First-principles data

According to DFT-LDA, Hg4P6N12O (I-43m) has a volume of 13 Å³/atom.

According to PET-MAD-S 1.6 (machine-learned potential), triclinic Ag2Mo2O7 (silver dimolybdate) (#2) (biaxially strained by +1% in the (100) plane) has a volume of 14 Å³/atom. Experimentally, unstrained Ag2Mo2O7 (P-1) has a volume of 13.37 Å³/atom (diffraction).

At the PET-OMat-S (machine-learned potential) level, trigonal Ag1 Al4 Ni1 (#156) shows a volume of 15 Å³/atom.

At the HSE06 hybrid DFT level, ScCoBC (Pmc21) shows a volume of 11 Å³/atom.

At the r2SCAN+rVV10 level, trigonal In4 S7 Sn1 (#164) shows a volume of 23 Å³/atom.

At the EAM (force field) level, TiMo4Al (C2/m) (-0.75% uniaxial strain along [001]) shows a volume of 16 Å³/atom.

According to SevenNet-l3i5 (machine-learned potential), MnFeCo2Ni6 (P21/m) has a volume of 11 Å³/atom.

At the r2SCAN meta-GGA level, hexagonal NbC (niobium monocarbide) (#187) shows a volume of 12 Å³/atom. Measurements on NbC (Fm-3m) find a volume of 11.16 Å³/atom (diffraction).